* CuHg2GaS4 (space group I-4), Al replacing Hg (site 1 of 2), substituted fraction x = 1/8: vdW-DF2 (remark: doubtful: it includes the strain energy of another functional's geometry) substitution energy -2.51 eV
* Sr2Cu2HfSe5 (space group C2/m): hybrid DFT (HSE06) calculated widest gap near the Fermi level 0.870 eV, calculated gap between filled and empty levels 0.870 eV
* CrIr2 (space group Cmcm), (0 0 1) facet, 4.2 Å thick: HSE12 calculated band gap 0.00 eV
* Cd7S4Se3 (space group R3), As replacing S (site 1 of 2), substituted fraction x = 1/8: HSE03 (remark: doubtful: the moment doesn't fit the electron count, so bands are partly filled on this k-mesh) calculated gap between filled and empty levels 0.000 eV, net spin moment of the cell 0.817 μB, largest spin moment on one atom 0.160 μB
* VRuCoGa (space group P4mm), neutral vanadium antisite on the Ru site, 32-atom supercell, referenced to the pure elements: DFT-PBEsol formation energy 0.23 eV
* SnPtSe4 (space group P-3m1), neutral Se antisite on the Pt site, 24-atom supercell, referenced to the pure elements: optB88-vdW (remark: doubtful: it includes the strain energy of another functional's geometry) formation energy 1.71 eV
* AlB2-type manganese diboride: r2SCAN+SOC density of states within about 0.4 eV of the Fermi level 0.145 states/eV per atom, largest spin moment on one atom 3.055 μB, largest orbital moment on one atom, in size 0.004 μB [measured: ordered moment 2.6 μB (powder, for Mn, neutron diffraction)]
* Cd2Hg2ZnS5 (space group I-4m2): DFT (LDA) mean electron effective mass 0.07 electron masses
* Y6Bi3TeSe2 (space group C2/m), (0 1 0) facet, 12.8 Å thick: PET-OMat-S (machine-learned potential) surface energy 0.85 J/m²
* YAlCO (space group P63mc), (11-20) facet, 5.1 Å thick: DFT (r2SCAN) electron affinity 2.60 eV
* FeCoNiAl (space group F-43m), neutral Ni antisite on the Fe site, 32 atoms/cell: hybrid DFT (HSE06) density of states within about 0.4 eV of the Fermi level 0.238 states/eV per atom, spin polarisation near the Fermi level -12.87 %, net spin moment of the cell 42.27 μB, largest spin moment on one atom 3.462 μB
* Y3MnAl3Ge2 (space group P-62m): MS0 (remark: not the ground state; doubtful: it includes the strain energy of another functional's geometry) formation energy -0.68 eV per atom
* CaNi4Ga8 (space group C2/m): DFT (LDA) density of states within about 0.4 eV of the Fermi level 0.376 states/eV per atom
* Ge5C (space group P-3m1): BEEF-vdW calculated gap between filled and empty levels 0.000 eV
* alpha-osmium tetraphosphide, (0 1 0) facet, 9.3 Å thick: hybrid DFT (HSE06) surface energy 1.73 J/m²
* cubic barium zirconate (space group Pm-3m): hybrid DFT (HSE06) lattice constant a 4.194 Å [measured: a = 4.193 Å (cubic perovskite)]
* Ba2PN3 (space group P-1), (001) surface, 6.3 Å film: DFT (r2SCAN) calculated smallest direct gap 0.751 eV
* FrK2As (space group Fm-3m), (1 1 0) facet, 5.9 Å thick: mBEEF (remark: doubtful: it includes the strain energy of another functional's geometry) surface energy 0.15 J/m²
* Ga2Al4P3As3 (space group Pmm2), Sn replacing Ga (next to 2 As and 2 P), substituted fraction x = 1/4: DFT (LDA) calculated widest gap near the Fermi level 0.959 eV, calculated gap between filled and empty levels 0.000 eV
* thallium manganese chloride (space group Pnma), (0 1 0) facet, 3.8 Å thick: DFT-PBEsol electron affinity 3.85 eV
* Pd7Ni (space group Fm-3m): DFT (r2SCAN) density of states within about 0.4 eV of the Fermi level 1.243 states/eV per atom, spin polarisation near the Fermi level -48.76 %, largest spin moment on one atom 1.088 μB
* La6Ge3I5 (space group P-1), neutral I-site vacancy (site 1 of 3), 28-atom supercell, referenced to the pure elements: r2SCAN+SOC (remark: doubtful: it includes the strain energy of another functional's geometry) formation energy 3.86 eV
* V2HfTa2C5 (space group R3m), B replacing C (next to 3 Hf and 3 Ta), substituted fraction x = 1/20: PET-MAD-S 1.6 (machine-learned potential) substitution energy 0.70 eV
* Ba3Sr3SnGeO2 (space group R-3m): AM05 calculated band gap 0.00 eV
* ScInCrF6 (space group C2), (1 0 0) facet, 5.8 Å thick: DFT-PBEsol electron affinity 2.69 eV
* VMnFeGa (space group F-43m): DFT (r2SCAN) (remark: doubtful) formation energy -0.21 eV per atom
* Ni2PtAgCu4 (space group Pmm2): hybrid DFT (HSE06) calculated band gap 0.00 eV
* Au2Ag7Sn3 (space group Amm2), Ga substituting for Sn (next to 6 Ag and 6 Sn), 1 in 9: hybrid DFT (HSE06) (remark: doubtful) substitution energy -0.41 eV
* Ta4Mn (space group I4/m), (1 1 0) facet, 15.3 Å thick: r2SCAN+rVV10 work function 4.24 eV
* YbFe4Ge2 (space group P42/mnm), (1 0 0) facet, 10.6 Å thick: DFT (r2SCAN) (remark: 4f moments left out) density of states within about 0.2 eV of the Fermi level 0.730 states/eV per atom, spin polarisation near the Fermi level -31.34 %, largest spin moment on one atom 2.631 μB
* Ca2Mg3Ag (space group P63/mmc), (10-10) surface, 15.8 Å film: hybrid DFT (HSE06) work function 3.15 eV
* LaBiO4 (space group P21/c): r2SCAN+D3(BJ)-ATM calculated widest gap near the Fermi level 1.862 eV, calculated gap between filled and empty levels 1.371 eV